First-principles data

At the revTPSS level, pyrite-type SiP2 (Pa-3) shows a lattice constant a of 5.688 Å. In experiments on it, a = 5.704 Å (cubic pyrite-type, powder X-ray diffraction).